Computed values

Formula & Symmetry & System & Theory & Remark & Calculated E$_{g}$ [eV] & lab value \\
\hline
HfTaC$_{2}$ & P4/mmm & in the unit cell of TaNbC$_{2}$ & GGA-PBEsol & - & 0.00 & - \\
w-BN & P6$_{3}$mc & -2.4% (10-10) biaxial strain & DFT-LDA & - & 4.81 & unstrained BN (phase not stated): band gap 6.0 eV \\
B$_{3}$N$_{2}$P & I-4m2 & (100)-plane biaxial strain: +2%, cell clamped out of plane & HSE06@PBE & - & 1.98 & - \\
Ti2CGa MAX phase & P63/mmc & - & GGA-PBEsol & - & 0.00 & - \\
rhombohedral YOF & - & - & GW (G0W0@PBE) & - & 7.16 & band gap 7.2 eV (powder) \\
double perovskite InNaRb$_{2}$F$_{6}$ & - & in the unit cell of Cs$_{2}$NaInF$_{6}$ & DFT-LDA & - & 5.39 & - \\
YNaSe$_{2}$ & R-3m & - & HSE & - & 2.71 & - \\
AlAg & P2/m & - & r²SCAN & - & 0.00 & - \\
rock-salt RbI & Fm-3m & - & SCAN & - & 4.48 & band gap 6.1 eV (rocksalt) \\
rock-salt SrSe & Fm-3m & - & HSE06@PBE & - & 3.08 & band gap 3.81 eV (NaCl type, single crystal, 2 K, indirect, X conduction band to Gamma valence band) \\
BeCdSSe & P3m1 & -0.75% biaxial strain in the (0001) plane & PBE0@PBE & - & 2.59 & - \\
Ta$_{3}$HfC$_{4}$ & Pm-3m & - & GGA-PBE & - & 0.00 & - \\
Cu$_{2}$La & P6/mmm & at 10 GPa & DFT-LDA & - & 0.00 & - \\
rhombohedral GeTe & - & at 3 GPa & GGA-PBEsol & doubtful: the gap is so narrow that the bands may be crossed or inverted & 0.14 & GeTe (R3m) at ambient pressure: optical gap 0.8 eV (crystalline, approximate absorption edge, probably Burstein-shifted above the true gap) \\
rock-salt NaF & Fm-3m & at 6 GPa & GW (G0W0@PBE) & - & 11.37 & NaF (NaCl structure, Fm-3m) at ambient pressure: band gap 11.6 eV \\
InTaS$_{2}$ & P-6m2 & - & GGA-PBE & - & 0.00 & - \\
CdSnTe$_{2}$ & P-4m2 & - & HSE06@PBE & - & 0.56 & - \\
CsCl-type RhBe & - & - & GGA-PBEsol & - & 0.00 & - \\
ZrP$_{2}$ & P6/mmm & - & r²SCAN & - & 0.00 & - \\
ordered ZnSe$_{0.25}$Te$_{0.75}$ & P-4m2 & - & DFT-LDA & - & 0.93 & - \\
LiN$_{3}$ & R-3m & - & HSE06@PBE & - & 4.89 & - \\
WGeSi & I4mm & - & DFT-LDA & - & 0.00 & - \\
cubic GaAs & - & - & GW (G0W0@PBE) & - & 0.86 & band gap 1.42 eV (sphalerite, 298 K) \\
fluorite-type LaH$_{2}$ & Fm-3m & - & rSCAN & - & 0.00 & band gap 0 eV (a metal, no gap) \\